Calculated properties

With HSE06@PBE, we obtain for O-site N (N(O)) (next to 6 Mg) in ordered Mg0.75Zn0.25O (space group R-3m) (1 in 36) a theoretical widest gap near the Fermi level of 2.154 eV, a theoretical gap between filled and empty levels of 1.898 eV, a net spin moment of the cell of 1 μB and a largest spin moment on one atom of 0.235 μB.

Measurements on unstrained AgCl (Fm-3m) find a band gap of 3.29 eV (indirect). With RPBE, we obtain for silver monochloride (space group R-3m) (under +2.4% of biaxial strain in the (111) plane) a theoretical widest gap near the Fermi level of 0.986 eV and a theoretical gap between filled and empty levels of 0.986 eV.

Calculations on a neutral O interstitial in YLuTa2O8 (space group C2) (24-atom cell) with HSE06@PBE yield a theoretical widest gap near the Fermi level of 5.606 eV and a theoretical gap between filled and empty levels of 5.606 eV.

In the lab, MgZn2O3 (alloy, P63mc) shows a band gap of 3.99 eV (film, optical transmission). Calculations on Zn-site Ag (Ag(Zn)) (site 3 of 3) in MgZn2O3 (space group Pmm2) (6.25% Ag) with PBEsol+D3(BJ) yield a theoretical widest gap near the Fermi level of 1.079 eV and a theoretical gap between filled and empty levels of 0.000 eV.

Calculations on SnSiO4 (space group C2221) with HSE06@PBE yield a theoretical widest gap near the Fermi level of 4.840 eV and a theoretical gap between filled and empty levels of 4.840 eV.

With LDA, we obtain for Rb-site Ba (Ba(Rb)) (next to 4 As, 4 Ca, 4 Rb and 2 Sb) in Rb2Ca2AsSb (space group P4mm) (under +1.5% of biaxial strain in the (001) plane, 25% Ba) a theoretical widest gap near the Fermi level of 1.206 eV and a theoretical gap between filled and empty levels of 0.000 eV.

Experiment gives undoped Si3N4 (amorphous) a band gap of 5.0 eV (stoichiometric). With PBEsol, we obtain for a neutral N interstitial (N(i)) in beta-trisilicon tetranitride (28-atom cell) a theoretical widest gap near the Fermi level of 2.916 eV and a theoretical gap between filled and empty levels of 0.633 eV.

With PBEsol, we obtain for a neutral Cd vacancy (site 3 of 3) in Cd3Zn3S4Se2 (space group P3m1) (36-atom cell) a theoretical widest gap near the Fermi level of 0.958 eV and a theoretical gap between filled and empty levels of 0.000 eV.

Calculations on WMoSSe3 (space group P3m1) with HSE06@PBE (remark: doubtful: the step to a band edge, which was taken from another method's bands, may not hold here) yield a theoretical widest gap near the Fermi level of 1.228 eV and a theoretical gap between filled and empty levels of 1.228 eV.

With HSE06, we obtain for the neutral O vacancy (V(O)) in cristobalite-type boron orthophosphate (space group I-4) (30-atom cell) a theoretical widest gap near the Fermi level of 8.229 eV and a theoretical gap between filled and empty levels of 8.229 eV.

With HSE06@PBE, we obtain for the neutral O vacancy (V(O)) in Ca4PSbO (space group I4mm) (35-atom cell) a theoretical widest gap near the Fermi level of 0.969 eV and a theoretical gap between filled and empty levels of 0.899 eV.

With LDA, we obtain for As-site Se (Se(As)) (site 6 of 7) in Ga4Al3As7 (space group P1) (1 in 14) a theoretical widest gap near the Fermi level of 0.916 eV and a theoretical gap between filled and empty levels of 0.000 eV.

Calculations on Zn-site Sb (Sb(Zn)) (next to 3 S and 1 Se) in ordered ZnS0.5Se0.5 (space group R3m) (1 in 14) with HSE06@PBE yield a theoretical widest gap near the Fermi level of 1.291 eV, a theoretical gap between filled and empty levels of 0.925 eV, a net spin moment of the cell of 1 μB and a largest spin moment on one atom of 0.253 μB.

Calculations on neutral antisite Al on the In sublattice (Al(In)) in InGa2AlP4 (space group Amm2) (32-atom cell) with MS2 yield a theoretical widest gap near the Fermi level of 1.665 eV and a theoretical gap between filled and empty levels of 1.665 eV.

In the lab, SbSBr (Pnma) shows a band gap of 2.2 eV (single crystal, photoconductivity spectrum). With revPBE+D3(BJ), we obtain for antimony sulfide bromide (space group Pnma) a theoretical widest gap near the Fermi level of 1.712 eV and a theoretical gap between filled and empty levels of 1.712 eV.

Calculations on Mo-site Bi (Bi(Mo)) in WMoS3Se (space group P3m1) (25% Bi) with PBE (remark: doubtful) yield a theoretical widest gap near the Fermi level of 0.450 eV.